Simulation summary

Q: What does revPBE give for a sheet of Sb2S3 (space group R-3m) (2 layers)?
A: The calculated band gap is 0.53 eV.
Experimentally, bulk Sb2S3 (Pnma) has a band gap of 1.7 eV (0 K).

Task: estimate the PBE0@PBE result for monoclinic Sn₂GeSi₂₁ (space group No. 8).
Answer: calculated band gap 1.57 eV

Q: What does PBEsol give for a (110)-oriented cubic TaNbTc₂ surface (space group No. 225) (4.5 Å thick film)?
A: The calculated band gap is 0.00 eV.

Task: estimate the HSE06@PBE result for a sheet of Sb2Se3 (space group Pnma) (1 layer).
Answer: calculated band gap 1.33 eV
In the lab, bulk Sb2Se3 (orthorhombic, Pnma) shows a band gap of 1.2 eV (0 K, approximate).

Q: What does PBEsol give for HfNbV2O8 (space group Pmmm)?
A: The calculated band gap is 0.00 eV.

Q: What does HSE06@PBE give for a sheet of HfSn3Se8 (space group P-3m1) (3 layers)?
A: The calculated band gap is 0.82 eV.

Q: What does HSE06@PBE give for a (110)-oriented B3 aluminum arsenide surface (6.1 Å thick film)?
A: The calculated band gap is 0.95 eV.
In the lab, bulk AlAs (F-43m) shows a band gap of 2.16 eV (298 K).

Q: What does PBE give for the (110) surface of ZrSiO4 (space group I41/amd) (4.7 Å film)?
A: The calculated band gap is 3.89 eV.
In experiments on bulk ZrSiO4 (I41/amd), the band gap is 7.1 eV (estimate from synchrotron-excited luminescence spectra).

Task: estimate the WC result for the (311) surface of Al (space group Fm-3m) (10.9 Å film).
Answer: calculated band gap 0.00 eV
As measured, bulk Al (Fm-3m) has a band gap of 0 eV (a metal, no gap).

Task: estimate the RPBE result for a (0001)-oriented hexagonal Mn₃Sn surface (space group No. 194) (8.5 Å thick film).
Answer: calculated band gap 0.00 eV

Task: estimate the HSE06 result for Ba3SrMg2P3Cl3 (space group Cm).
Answer: calculated band gap 0.74 eV

Task: estimate the PBE result for a (010)-oriented monoclinic In₄AlP₄Sb surface (space group No. 8) (6.3 Å thick film).
Answer: calculated band gap 0.63 eV